With PET-OMAD-S+D3(BJ) (machine-learned potential), we obtain for Ba2Sr2SnGeS8 in Pm (remark: without LO-TO splitting) a maximum zone-center phonon frequency (no LO-TO splitting) of 399 cm⁻¹.
Calculations on IrTaTi₂ in No. 123 with PET-MAD-S 1.6 (machine-learned potential) (remark: without LO-TO splitting) yield a maximum zone-center phonon frequency (no LO-TO splitting) of 286 cm⁻¹.
With PET-OMat-S (machine-learned potential), we obtain for Ga₇P₂N₂Sb₃ in No. 160 (remark: without LO-TO splitting) a maximum zone-center phonon frequency (no LO-TO splitting) of 585 cm⁻¹.
With HSE06+D3, we obtain for urea (CH4N2O) in P-421m (at 6 GPa) (remark: without LO-TO splitting) a maximum zone-center phonon frequency (no LO-TO splitting) of 3638 cm⁻¹. In the lab, CH4N2O (P-421m) shows a highest zone-centre phonon of 3453 cm⁻¹ (film, FTIR transmission).
With PET-MAD-S 1.6+D3(BJ) (machine-learned potential), we obtain for Ag₂TeI₆ in No. 148 (remark: without LO-TO splitting) a maximum zone-center phonon frequency (no LO-TO splitting) of 167 cm⁻¹.
Calculations on C10H10Br4 in P21/c (at 2 GPa) with rVV10 (remark: without LO-TO splitting) yield a maximum zone-center phonon frequency (no LO-TO splitting) of 3119 cm⁻¹.
Calculations on AuPt₅P in No. 123 with GGA-PBEsol (remark: without LO-TO splitting) yield a maximum zone-center phonon frequency (no LO-TO splitting) of 352 cm⁻¹.
Calculations on ZrHfCd₂N₄ in No. 10 with r²SCAN (remark: without LO-TO splitting) yield a maximum zone-center phonon frequency (no LO-TO splitting) of 626 cm⁻¹.
With r²SCAN, we obtain for InFe₂Ti in No. 123 (remark: doubtful: it relaxed to a cell whose proportions differ from the given one's by over 8%; without LO-TO splitting) a maximum zone-center phonon frequency (no LO-TO splitting) of 255 cm⁻¹.
Calculations on ZnAu₅Sr in No. 119 with PET-MAD-S 1.6 (machine-learned potential) (remark: without LO-TO splitting) yield a maximum zone-center phonon frequency (no LO-TO splitting) of 171 cm⁻¹.
Calculations on BeZnTe2 in P-4m2 (-1.5% biaxial strain in the (001) plane) with GGA-PBEsol (remark: without LO-TO splitting) yield a maximum zone-center phonon frequency (no LO-TO splitting) of 484 cm⁻¹.
Calculations on MnTaV₆ in No. 65 with PET-OMat-S (machine-learned potential) (remark: without LO-TO splitting) yield a maximum zone-center phonon frequency (no LO-TO splitting) of 288 cm⁻¹.
Calculations on ZrGeO4 in I-4m2 with GGA-PBEsol (remark: without LO-TO splitting) yield a maximum zone-center phonon frequency (no LO-TO splitting) of 714 cm⁻¹. Experiment gives ZrGeO4 (I41/a) a highest zone-centre phonon of 802 cm⁻¹ (powder, Raman spectroscopy).
With PET-MAD-S 1.6 (machine-learned potential), we obtain for Hg₄MgS₄Se in No. 44 (remark: without LO-TO splitting) a maximum zone-center phonon frequency (no LO-TO splitting) of 343 cm⁻¹.
With MACE-MPA-0 (machine-learned potential), we obtain for Zn₆CuMn in No. 225 (remark: not the ground state; without LO-TO splitting) a maximum zone-center phonon frequency (no LO-TO splitting) of 199 cm⁻¹.
With r²SCAN, we obtain for a sheet of TaSSe (+1% uniaxial strain along a shortest lattice vector) (remark: without LO-TO splitting) a maximum zone-center phonon frequency (no LO-TO splitting) of 364 cm⁻¹.
Calculations on Zr5Ni2Rh in P-4m2 with SevenNet-0 (machine-learned potential) (remark: without LO-TO splitting) yield a maximum zone-center phonon frequency (no LO-TO splitting) of 233 cm⁻¹.
With r²SCAN+D3(BJ), we obtain for C₄H₅BrN₂O in No. 2 (at 1 GPa) (remark: without LO-TO splitting) a maximum zone-center phonon frequency (no LO-TO splitting) of 3617 cm⁻¹.
Calculations on Ni₂Pt₂Co₃Mn₃ in No. 99 with MACE-MPA-0 (machine-learned potential) (remark: without LO-TO splitting) yield a maximum zone-center phonon frequency (no LO-TO splitting) of 238 cm⁻¹.
Calculations on Sn₇STe₆ in No. 12 with PET-OMAD-S (machine-learned potential) (remark: without LO-TO splitting) yield a maximum zone-center phonon frequency (no LO-TO splitting) of 153 cm⁻¹.
With PET-OMat-S (machine-learned potential), we obtain for Nb₅TaAs₆ in No. 38 (remark: without LO-TO splitting) a maximum zone-center phonon frequency (no LO-TO splitting) of 268 cm⁻¹.
Calculations on MnNiS2O8 in P-3m1 with HSE12s (remark: without LO-TO splitting) yield a maximum zone-center phonon frequency (no LO-TO splitting) of 1301 cm⁻¹.
Calculations on La2Ni4GeSb3 in P-4m2 with SevenNet-0 (machine-learned potential) (remark: without LO-TO splitting) yield a maximum zone-center phonon frequency (no LO-TO splitting) of 209 cm⁻¹.
Calculations on Al₄CuNi in No. 12 with MACE-MPA-0 (machine-learned potential) (remark: without LO-TO splitting) yield a maximum zone-center phonon frequency (no LO-TO splitting) of 379 cm⁻¹.